DFT results

Compound & Symmetry & System & Functional & Result & measured \\
\hline
SrCuO2 & Cmcm & - & r2SCANh & computed band gap 2.67 eV & optical gap 1.42 eV (roughly, for light polarised along the Cu–O chains, at 300 K, by optical absorption and photoreflectance, on a single crystal) \\
BiP & No. 12 & - & r2SCAN & formation energy from the elements 0.07 eV/atom & - \\
NaCr₂RhO₈ & No. 12 & - & r2SCAN+U & net magnetization 0.00 μ_B/atom & - \\
LiZnGa & Pnma & - & r2SCAN & D_calc 5.38 g/cm3; E_coh 2.18 eV/atom; electronic density of states at the Fermi level N(E_F) 0.125 per eV per atom & - \\
Zn3SiP2Se2 & P-4m2 & temperature: 300, mass of: Si, mass: 72.6 & Boltzmann equation in r2SCAN+rVV10, with Si's mass set to 72.6 & directionally averaged κ_L at 300 K from the r2SCAN phonon BTE with one element's mass altered 16.86 W/(m·K); largest eigenvalue of κ_lat (r2SCAN, phonon BTE, T = 300 K, one element's mass altered) 19.06 W/(m·K); smallest principal component of the lattice thermal conductivity tensor at 300 K from the Boltzmann transport equation with r²SCAN and a modified mass for one element 12.48 W/(m·K); κ_L,max/κ_L,min at 300 K (r²SCAN, BTE, mass of one element modified) 1.53; direction-averaged κ_L at 300 K without isotope scattering (r2SCAN phonon BTE, modified atomic mass for one element) 17.79 W/(m·K); mean phonon Γ/ω at 300 K (r2SCAN BTE, atomic mass of one species altered) 0.85 % & - \\
AlGe₂S₄ & No. 227 & - & G0W0@r2SCAN & quasiparticle band narrowing at the Fermi energy (G₀W₀ on top of r²SCAN) 0.00 %; occupied quasiparticle bandwidth from one-shot GW on r2SCAN 9.19 eV; G0W0 quasiparticle weight at the Fermi level (r2SCAN starting point) 0.65 & - \\
Rb₃BaYZrSb₄ & No. 1 & - & r2SCAN & net magnetization 0.00 μ_B/atom & - \\
ThAl3C3 & P63/mmc & - & r2SCAN & photon-energy span of the hyperbolic band 0.59 eV; metric chroma (C*) 6; CIE 1976 lightness (L*) 66; red–green coordinate a* -5; b* component in CIE L*a*b* color space -3; minimum plasma frequency over polarization directions 1.13 eV & - \\
Sr₃CuO₅ & No. 10 & - & r2SCAN+U & cell volume per atom 14.3 Å3/atom & - \\
Cu₂MgS₃ & No. 9 & - & r2SCAN & formation energy from the elements -0.65 eV/atom & - \\
Y3ZrN4 & Cmmm & start: r²SCAN & G0W0@r2SCAN & inelastic lifetime τ of 2 eV electrons in the G0W0 approximation 5.9 fs; electron IMFP at 2 eV (G0W0) 4.0 nm; electron IMFP at 5 eV (G0W0) 1.3 nm & - \\
Bi₂SnS₄ & No. 62 & - & r2SCAN & cell volume per atom 26.4 Å3/atom & - \\
Sc₃ZnB₅ & No. 63 & - & PBEsol & K_0 162 GPa & - \\
ZrTiSi & No. 189 & - & r2SCAN & modulus of rigidity 89 GPa; modulus of elasticity in tension 222 GPa & - \\
Be₂SiC₂ & No. 115 & - & r2SCAN+rVV10 & net magnetization 0.00 μ_B/atom & - \\
MgIn(100) & No. 123 & - & r2SCAN+rVV10 & work function φ 3.96 eV & - \\